Compound	Symmetry	System	Functional	Remark	Calculated band-gap energy [eV]	expt.
Al₃Ga₂P₃N₂	No. 160	-	DFT-PBEsol	-	0.00	-
Sn₃Co₆NbZr₂	No. 71	-	hybrid DFT (HSE06)	-	0.00	-
Bi₃SbTe₄I₄	No. 156	-	HSE06+D3(BJ)	-	1.42	-
Cd4HgS3Te2	R3m	-	hybrid DFT (HSE06)	-	0.35	-
PdNiPt₈	No. 83	-	HSEsol	-	0.00	-
Be₂MgSe₂S	No. 9	-	hybrid DFT (HSE06)	-	3.76	-
Au2MgSiSe2Te2	C2	on the lattice of Au2CdSiSe2Te2	TASK	-	1.70	-
Ni₃CoSi₈	No. 221	uniaxial [110] strain of -2.25%	DFT-PBEsol	-	0.00	-
ZnSr₂Ba₂	No. 123	-	DFT-PBEsol	-	0.00	-
PdNi₂Nb₃Ti₆	No. 65	-	HSEsol	-	0.00	-
AgZnY₆	No. 139	-	DFT-PBEsol	-	0.00	-
Al₂GaBP₄	No. 6	-	DFT (r2SCAN)	-	1.25	-
SnCa₂GeTe₄	No. 10	-	MS1	-	1.28	-
Cs3RbBr4	Cmmm	+3% uniaxial strain along [001], other dimensions held	DFT (LDA)	-	3.82	-
GaLaF₆	No. 148	-	r2SCAN0	-	10.26	-
MgRbAsBr₃Cl₃	No. 1	-	evGW0@r2SCAN	-	5.51	-
CuAg₂SbO₄	No. 1	cell parameters taken from Ag₂CuAsO₄	hybrid DFT (HSE06)	doubtful	0.45	-
Ag2HgHfSTe3	Cm	-	hybrid DFT (HSE06)	-	0.91	-
BiCdP	No. 24	-	DFT-PBEsol	-	0.00	-
SnSi₅	No. 156	-	WC	-	0.00	-
InAl₂P₃	No. 182	biaxial ε_∥ = -2.4%, (10-10) plane	DFT (r2SCAN)	-	0.00	-
In5Sb3S3	Pmm2	on the lattice of In5Sb3Se3	DFT (r2SCAN)	-	0.17	-
ZnSnPb₂Se₄	No. 6	-	rMGGAC	-	1.45	-
CaRh2Ge2	I4/mmm	-	r2SCAN+SOC	-	0.00	-
half-Heusler YNiBi	F-43m	-	hybrid DFT (HSE06)	-	0.33	-
calcite CaCO₃	-	at 16 GPa	Hartree-Fock	-	16.92	-
TaNbVN3	Amm2	-	HSEsol	-	0.00	-
YCO₃F	No. 189	-	hybrid DFT (HSE06)	-	6.62	-
InFe₂Y₃	No. 123	-	DFT (LDA)	-	0.00	-
CdAl4As4S	R3m	+1% biaxial strain in the (10-10) plane	MVS	-	2.12	-
α-GeTe	No. 160	at 2 GPa	hybrid DFT (HSE06)	-	0.62	GeTe (R3m) at ambient pressure: optical gap 0.5 eV
ordered GaTe₀.₅Se₀.₅	No. 6	-	HSE06+D3(BJ)	-	0.95	GaTe0.5Se0.5 (alloy, monoclinic, C2/m): band gap 1.8 eV (nanostructure, photoluminescence)